First-principles data

Formula & Symmetry & Case & Method & Remark & ρ(300 K) [μΩ-cm] & experiment \\
\hline
B2 YZn & - & - & DFT-PBEsol & - & 64.7 & resistivity = 30 μΩ cm (β' (ordered beta-brass type), single crystal, 298 K, approximate value) \\
TaN & P-62m & at 9 GPa & DFT-PBEsol & - & 9.8 & TaN (ε, P-62m) at ambient pressure: resistivity = 128 μΩ cm \\
B2 RuAl & Pm-3m & (111)-plane biaxial strain: -0.75% & DFT-PBEsol & - & 6.5 & unstrained RuAl (Pm-3m): resistivity = 14.3 μΩ cm (polycrystal, 300 K, van der Pauw) \\
delta-Al3Ni2 & - & +2% [0001] uniaxial strain & DFT-PBEsol & - & 5.3 & - \\
tetragonal In & I4/mmm & under 1 GPa pressure & DFT (r2SCAN) & - & 9.0 & In (face-centred tetragonal, I4/mmm) at ambient pressure: resistivity = 8.8 μΩ cm \\
AlB2-type ZrB2 & - & - & DFT-PBEsol & - & 4.8 & resistivity = 9.2 μΩ cm (hexagonal) \\
hexagonal VB2 & - & +4.5% shear deformation between [0001] and [11-20] & DFT-PBEsol & - & 7.9 & unstrained VB2 (P6/mmm): resistivity = 23 μΩ cm (298 K) \\
W & - & (001)-plane biaxial strain: -3% & DFT (r2SCAN) & - & 4.9 & unstrained W (Im-3m): resistivity = 5.5 μΩ cm (bulk value) \\
rock-salt ZrN & Fm-3m & at 5 GPa & DFT-PBEsol & - & 10.4 & ZrN (Fm-3m) at ambient pressure: resistivity = 14 μΩ cm (298 K) \\
AlB2-type HfB2 & P6/mmm & - & DFT-PBEsol & - & 4.7 & resistivity = 8.8 μΩ cm (293 K) \\
AlB2-type TaB2 & P6/mmm & -2.4% [11-20] uniaxial strain & DFT-PBEsol & - & 9.3 & unstrained TaB2 (AlB2 type, P6/mmm): resistivity = 33 μΩ cm \\
trigonal ZrTa2C3 & P-3m1 & - & DFT-PBEsol & - & 17.1 & - \\
B2 ZrOs & - & - & DFT (r2SCAN) & - & 4.2 & - \\
hexagonal TiAgAl2 & P-6m2 & - & DFT (r2SCAN) & - & 23.9 & - \\
trigonal Ta2VCN2 & P3m1 & same cell size and shape as Ta2NbCN2 & DFT-PBEsol & - & 31.0 & - \\
hexagonal Be & P6_3/mmc & - & DFT-PBEsol & doubtful & 3.5 & resistivity = 4 μΩ cm (298 K, conductivity) \\
rhombohedral AlZrC2 & R-3m & - & DFT-PBEsol & - & 19.4 & - \\
cubic NiH & Fm-3m & - & DFT-PBEsol & - & 4.2 & - \\
δ′-NbN & P63/mmc & +1.2% biaxial strain in the (0001) plane & DFT (r2SCAN) & - & 18.4 & unstrained NbN (cubic, Fm-3m): resistivity = 58 μΩ cm \\
rhombohedral ordered W0.6Mo0.4 & R-3m & - & DFT-PBEsol & - & 5.4 & - \\
L12 YPt3 & Pm-3m & - & DFT-PBEsol & - & 14.2 & - \\
L10 TiAl & - & - & DFT-PBEsol & - & 19.8 & TiAl (phase not stated): resistivity = 48.5 μΩ cm (fused sample) \\
fcc Ca & - & - & DFT-PBEsol & - & 9.7 & resistivity = 3.43 μΩ cm (fcc) \\
bcc Ta & - & +1% (001) biaxial strain, out-of-plane dimension fixed & DFT-PBEsol & - & 13.4 & unstrained Ta (Im-3m): resistivity = 12.45 μΩ cm (293 K) \\